r²SCAN+rVV10 gives ZnBe<sub>2</sub>S<sub>3</sub> (Fdd2) a mean atomic volume of 15.9 Å³ per atom.

DFT (r2SCAN) predicts that Tl<sub>2</sub>BeSiS<sub>4</sub> (C2) has a mean atomic volume of 24.3 Å³ per atom.

DFT (r2SCAN) predicts that Sn<sub>2</sub>Ge (Pnna) has a mean atomic volume of 32.5 Å³ per atom.

r²SCANh gives IrTa3O9 (P63) a mean atomic volume of 11.5 Å³ per atom.

DFT (r2SCAN) gives NbB<sub>2</sub> (R-3m) a mean atomic volume of 9.9 Å³ per atom.

DFT (r2SCAN) gives Li<sub>5</sub>Zn<sub>2</sub>Ni<sub>3</sub>In<sub>5</sub>O<sub>15</sub> (C2) a mean atomic volume of 10.2 Å³ per atom.

rev-vdW-DF2 predicts that WSiP3 (P-3m1) has a mean atomic volume of 17.9 Å³ per atom.

DFT (r2SCAN) gives Zr<sub>3</sub>B<sub>3</sub>N (R3m) a mean atomic volume of 11.8 Å³ per atom.

r²SCAN+rVV10 gives RhIrSe<sub>3</sub> (P2<sub>1</sub>/c) a mean atomic volume of 18.2 Å³ per atom.

DFT (r2SCAN) predicts that Li<sub>2</sub>PtSi (F-43m) has a mean atomic volume of 12.6 Å³ per atom.

DFT (r2SCAN) predicts that SnTaO3N (Cm) has a mean atomic volume of 12.0 Å³ per atom.

DFT (r2SCAN) gives ZnSc2S4 (Fd-3m) a mean atomic volume of 20.7 Å³ per atom.

DFT (r2SCAN) gives MgAgSb (I-4c2) a mean atomic volume of 22.4 Å³ per atom. In experiments on MgAgSb (I-4c2), the volume is 22.27 Å³/atom (diffraction).

r²SCAN+rVV10 gives Li<sub>8</sub>InGa<sub>7</sub>Te<sub>16</sub> (P1) a mean atomic volume of 30.0 Å³ per atom.

r²SCAN+rVV10 gives GeI<sub>2</sub>Br<sub>2</sub> (F-43m) a mean atomic volume of 40.4 Å³ per atom.

r²SCAN+rVV10 gives BaSrPH (C2/m) a mean atomic volume of 26.5 Å³ per atom.

DFT (r2SCAN) gives FeOsAs<sub>4</sub> (P2/m) a mean atomic volume of 16.1 Å³ per atom.

hybrid DFT (HSE06) gives Pb<sub>4</sub>Zr<sub>3</sub>GeO<sub>12</sub> (R3m) a mean atomic volume of 13.7 Å³ per atom.

r²SCAN+U predicts that WO<sub>3</sub> (P6<sub>3</sub>/m) has a mean atomic volume of 15.4 Å³ per atom. Experiment gives WO3 (P21/c) a volume of 13.24 Å³/atom (diffraction).

DFT (r2SCAN) gives Li<sub>3</sub>BeGeP<sub>3</sub> (Cm) a mean atomic volume of 16.2 Å³ per atom.

r²SCAN+rVV10 gives Tl<sub>2</sub>Cd<sub>2</sub>ZnS<sub>4</sub> (Ibam) a mean atomic volume of 24.6 Å³ per atom.

DFT (r2SCAN) gives Zr<sub>8</sub>Ta<sub>3</sub>SbO<sub>26</sub> (P1) a mean atomic volume of 11.9 Å³ per atom.

r²SCAN+rVV10 gives PtGeS (Pmn2<sub>1</sub>) a mean atomic volume of 17.5 Å³ per atom.

r²SCAN+rVV10 predicts that MgMoN<sub>2</sub> (P6<sub>3</sub>/mmc) has a mean atomic volume of 9.6 Å³ per atom. As measured, it has a volume of 9.68 Å³/atom (298 K, diffraction).

DFT (r2SCAN) predicts that Cd<sub>3</sub>Sb<sub>2</sub>O<sub>8</sub> (C2/m) has a mean atomic volume of 13.7 Å³ per atom.

DFT (r2SCAN) gives Al<sub>4</sub>GeAs<sub>2</sub>Se (P-42m) a mean atomic volume of 23.3 Å³ per atom.

hybrid DFT (HSE06) gives orthorhombic BeSiN2 (Pna21) a mean atomic volume of 8.3 Å³ per atom. When it is measured, the volume is 8.36 Å³/atom (diffraction).

DFT (r2SCAN) gives NiP<sub>3</sub> (Im-3) a mean atomic volume of 14.8 Å³ per atom. In the lab, it shows a volume of 14.92 Å³/atom (diffraction).

DFT (r2SCAN) predicts that Y3MnNi8 (R3m) has a mean atomic volume of 14.3 Å³ per atom.

DFT (PBEsol) gives KYO2 (R-3m) a mean atomic volume of 15.7 Å³ per atom.

r²SCAN+rVV10 gives ordered CdSb<sub>0.75</sub>As<sub>0.25</sub> (P2<sub>1</sub>) a mean atomic volume of 27.4 Å³ per atom.

DFT (r2SCAN) predicts that Be<sub>2</sub>GeO<sub>4</sub> (Pc) has a mean atomic volume of 9.3 Å³ per atom.